DFT results

ZrNi2 in Fd-3m; PBEsol; volume 14 Å³/atom; vs expt.: volume = 13.84 Å³/atom (diffraction)